{"compound": "TiSe (titanium selenide)", "space_group": "P-6m2, hexagonal", "system": "S(Se), 1 out of 18", "method": "HSE06", "density of electronic states g(E) within roughly 0.4 eV on either side of the Fermi level [states/eV per atom]": 0.167}
{"compound": "RhNi3Al4 intermetallic", "space_group": "P4/mmm, tetragonal", "method": "r²SCAN", "cell volume per atom [Å3/atom]": 12.1}
{"compound": "NaAuO2 (sodium gold oxide)", "space_group": "P2_1/m, monoclinic", "system": "Vac(Au) (q = 0), 32-atom host supercell, chemical potentials taken from the elemental phases", "method": "GGA-PBEsol", "energy of formation [eV]": 3.00}
{"compound": "VMo4 intermetallic", "space_group": "R-3m, rhombohedral", "system": "Nb(V), 1 out of 7", "method": "HISS", "density of electronic states g(E) within roughly 0.4 eV on either side of the Fermi level [states/eV per atom]": 0.370}
{"compound": "TaV2Mn3 intermetallic", "space_group": "P4/mmm, tetragonal", "method": "GGA-PBEsol", "cell volume per atom [Å3/atom]": 12.3}
{"compound": "CaLaPt4In2", "space_group": "P-6m2", "system": "Fe substituting for Pt (next to 3 Ca, 3 In, 1 La and 4 Pt), 1 in 16", "method": "GGA-PBEsol", "density of electronic states g(E) within roughly 0.4 eV on either side of the Fermi level [states/eV per atom]": 0.514, "spin polarisation near the Fermi level [%]": -15.71, "largest atomic spin magnetic moment [Bohr magnetons]": 2.601}
{"compound": "CaCl2-type PtO2", "system": "Ge(Pt), 1 out of 8", "method": "LDA", "theoretical maximum bandgap in the neighbourhood of the Fermi energy [eV]": 0.570, "theoretical E_LUMO − E_HOMO [eV]": 0.570, "experiment": "PtO2 (P-3m1): band gap 1.3 eV (film, optical)"}
{"compound": "Hg2Zn3S4Se", "space_group": "Cm, monoclinic", "system": "(010) surface, t_film = 7.9 Å", "method": "HISS", "theoretical E_gap [eV]": 2.85}
{"compound": "Ta2NbWS8 (tantalum niobium tungsten sulfide)", "space_group": "P3m1, trigonal", "system": "Vac(W) (q = 0), 48-atom host supercell, chemical potentials taken from the elemental phases", "method": "BEEF-vdW", "remark": "doubtful: it includes the strain energy of another functional's geometry", "energy of formation [eV]": 5.68}
{"compound": "CdHg4Se3Te2", "space_group": "Imm2, orthorhombic", "system": "(100) surface, t_film = 8.9 Å", "method": "vdW-DF3-opt2", "electron affinity (EA) [eV]": 4.83}
{"compound": "KRb2Sn2Cl8", "space_group": "P-1", "method": "GGA-PBEsol", "cell volume per atom [Å3/atom]": 39.9}
{"compound": "Pt2Ga3 intermetallic", "space_group": "C2/m, monoclinic", "method": "GGA-PBEsol", "cell volume per atom [Å3/atom]": 16.3, "experiment": "Pt2Ga3 (P-3m1): volume 15.95 Å³/atom (diffraction)"}
{"compound": "MgYScPd3", "space_group": "I4/mmm", "method": "GGA-PBEsol", "density of electronic states g(E) within roughly 0.4 eV on either side of the Fermi level [states/eV per atom]": 0.516, "arithmetic mean of the Voigt and Reuss shear moduli [GPa]": 33.33, "polycrystalline Young's modulus (Hill) [GPa]": 90.53, "highest Gamma-point phonon wavenumber of the calculated cell [1/cm]": 280.7, "ΔH_mix relative to MgSc2Pd3 (P4/mmm) and MgY2Pd3 (P4/mmm) [meV per atom]": 18.52, "Poisson's ratio (Voigt–Reuss–Hill average)": 0.358}
{"compound": "SrMgCu2Si2 (strontium magnesium copper silicide)", "space_group": "P-3m1, trigonal", "system": "H(i) (q = 0), cell size N_atoms = 24", "method": "r2SCAN-L", "density of electronic states g(E) within roughly 0.4 eV on either side of the Fermi level [states/eV per atom]": 0.360}
{"compound": "MgZnO2", "space_group": "P3m1", "method": "HISS", "theoretical E_gap [eV]": 4.50, "experiment": "Mg0.5Zn0.5O (alloy): band gap 4.5 eV (film)"}
{"compound": "In6AlP2As5", "space_group": "Cm, monoclinic", "system": "Vac(In) (q = 0) (site 4 of 6), cell size N_atoms = 42", "method": "PBEsol+D3(BJ)", "theoretical E_LUMO − E_HOMO [eV]": 0.000}
{"compound": "YMn2Al2C", "space_group": "P4/mmm", "system": "neutral Al vacancy, 24-atom cell, from the pure elements", "method": "AM05", "remark": "doubtful: it includes the strain energy of another functional's geometry", "energy of formation [eV]": 2.51}
{"compound": "MnFe5Co6 intermetallic", "space_group": "C2/m, monoclinic", "system": "Ni(Co) (next to 6 Fe and 2 Mn), 1 out of 12", "method": "HSE06", "density of electronic states g(E) within roughly 0.4 eV on either side of the Fermi level [states/eV per atom]": 0.138, "spin polarisation near the Fermi level [%]": 72.80, "total magnetization of the cell [Bohr magnetons]": 58.92, "largest atomic spin magnetic moment [Bohr magnetons]": 3.690}
{"compound": "Mg4Sc5Au", "space_group": "P4/mmm", "system": "neutral Mg vacancy (8-fold site), 40-atom cell, from the pure elements", "method": "GGA-PBEsol", "energy of formation [eV]": 1.86}
{"compound": "BaAg3Sn intermetallic", "space_group": "I4mm, tetragonal", "system": "Cd(Ag) (5-fold site), 1 out of 15", "method": "rMS-RPBEl", "remark": "doubtful: the average over energy may be far from the value at the Fermi level itself, and can even change the other way", "density of electronic states g(E) within roughly 0.4 eV on either side of the Fermi level [states/eV per atom]": 0.407}
{"compound": "AgAlO2 (silver aluminum oxide)", "space_group": "Pna2_1, orthorhombic", "method": "HSEsol", "theoretical maximum bandgap in the neighbourhood of the Fermi energy [eV]": 2.280, "theoretical E_LUMO − E_HOMO [eV]": 2.280, "experiment": "optical gap 2.8 eV (give or take 0.1, at an unstated temperature, by diffuse reflectance, on a powder)"}
{"compound": "TiZr3Pd2 intermetallic", "space_group": "P4mm, tetragonal", "method": "GGA-PBEsol", "density of electronic states g(E) within roughly 0.4 eV on either side of the Fermi level [states/eV per atom]": 0.772, "arithmetic mean of the Voigt and Reuss shear moduli [GPa]": 51.58, "polycrystalline Young's modulus (Hill) [GPa]": 137.8, "elastic stiffness constant C11 [GPa]": 213.0, "elastic stiffness constant C12 [GPa]": 94.21, "elastic stiffness constant C13 [GPa]": 120.0}
{"compound": "Co2Al5 intermetallic", "space_group": "P6_3/mmc, hexagonal", "method": "AM05", "remark": "doubtful: it includes the strain energy of another functional's geometry", "ΔHf [eV per atom]": -0.47, "experiment": "formation enthalpy -0.434 eV/atom (hexagonal)"}
{"compound": "Hf2Ga5 intermetallic", "space_group": "P4/mbm, tetragonal", "method": "MACE-MPA-0 (machine-learned potential)", "arithmetic mean of the Voigt and Reuss shear moduli [GPa]": 42.43, "polycrystalline Young's modulus (Hill) [GPa]": 107.0, "elastic stiffness constant C11 [GPa]": 123.7, "elastic stiffness constant C12 [GPa]": 39.79, "elastic stiffness constant C13 [GPa]": 57.36, "elastic stiffness constant C33 [GPa]": 116.7}